Computed values

| compound | space group | case | theory | V/N [Å^3/atom] | expt. |
|---|---|---|---|---|---|
| intermetallic HfRuRh2In2 | P4/nmm, No. 129 | - | r2SCAN meta-GGA | 16.5 | - |
| ZrCuSn | P63mc | - | r²SCAN+rVV10 | 18.6 | - |
| calcium bismuth oxide (Ca2Bi2O7) | Imma, No. 74 | - | r2SCAN meta-GGA | 14.1 | - |
| vanadium tungsten boride (VWB3) | Cmcm, No. 63 | - | r2SCAN meta-GGA | 8.8 | - |
| manganese iron aluminum boride (Mn4Fe10AlB4) | P-4m2, No. 115 | - | r2SCAN meta-GGA | 10.2 | - |
| dysprosium nickel silicide (DyNi2Si) | R-3m, No. 166 | - | r2SCAN meta-GGA | 15.7 | - |
| Ti2ReCo | Fm-3m | - | r2SCAN meta-GGA | 14.1 | - |
| titanium tantalum boride (TiTaB3) | Cmcm, No. 63 | - | r2SCAN meta-GGA | 9.6 | - |
| tungsten nickel phosphide (WNiP) | P-62m, No. 189 | - | DFT (PBEsol) | 12.1 | - |
| A15 trichromium silicide | - | treated as non-magnetic | r2SCAN meta-GGA | 11.2 | Cr3Si (Pm-3n): volume = 11.81 Å³/atom (diffraction) |
| AlHf2N MAX phase | - | - | r2SCAN meta-GGA | 15.6 | - |
| intermetallic Hf9HgPb2 | P4/mmm, No. 123 | - | r2SCAN meta-GGA | 21.7 | - |
| MgV3O4 | P-4m2 | - | r2SCAN meta-GGA | 9.8 | - |
| indium zirconium tin telluride (In3Zr4SnTe4) | P-42m, No. 111 | - | r2SCAN meta-GGA | 24.3 | - |
| strontium molybdenum oxide (Sr3Mo4O12) | Im-3m, No. 229 | - | r2SCAN meta-GGA | 12.8 | - |
| CoB | I41/amd | - | r2SCAN meta-GGA | 7.7 | CoB (Pnma): volume = 7.86 Å³/atom (diffraction) |
| TaAl | R-3m | - | r2SCAN meta-GGA | 16.2 | - |
| hafnium germanide (HfGe) | Cmcm, No. 63 | - | r2SCAN meta-GGA | 18.1 | - |
| titanium tantalum vanadium carbide (TiTa2V2C3) | R-3m, No. 166 | - | r2SCAN meta-GGA | 11.8 | - |
| BiMg9In15Sn7N32 | Cm | - | r2SCAN meta-GGA | 14.7 | - |
| actinium cobalt silicide (AcCoSi) | P2_13, No. 198 | - | r2SCAN meta-GGA | 21.1 | - |
| intermetallic Ti5CuSn3 | P6_3/mcm, No. 193 | - | r²SCAN+rVV10 | 17.7 | - |
| Ta3C2 | Fddd | - | r2SCAN meta-GGA | 12.8 | - |
| lutetium niobium gallium carbide (Lu2Nb4Ga3C3) | Cmcm, No. 63 | - | r2SCAN meta-GGA | 15.5 | - |
| AlBeCuSi2S7 | P6_1, No. 169 | - | r2SCAN meta-GGA | 21.4 | - |
| SnZn2GeN4 | Pmn2_1, No. 31 | - | r2SCAN meta-GGA | 12.3 | - |
| V3MgSi2O8 | R-3m, No. 166 | - | r2SCAN meta-GGA | 9.8 | - |
| NaMgZnAlS4 | I-4 | - | PBE0 | 22.0 | - |
| Os2Ru2ScDySi2C2 | Amm2, No. 38 | - | r2SCAN meta-GGA | 14.6 | - |
| Y6CN2 | C2/m, No. 12 | - | r²SCAN+rVV10 | 21.6 | - |
| NH4Lu2Be2F11 | P63 | - | r2SCAN meta-GGA | 11.4 | - |
| titanium tantalum carbide (Ti3Ta5C4) | P3m1, No. 156 | treated as non-magnetic | r2SCAN meta-GGA | 13.6 | - |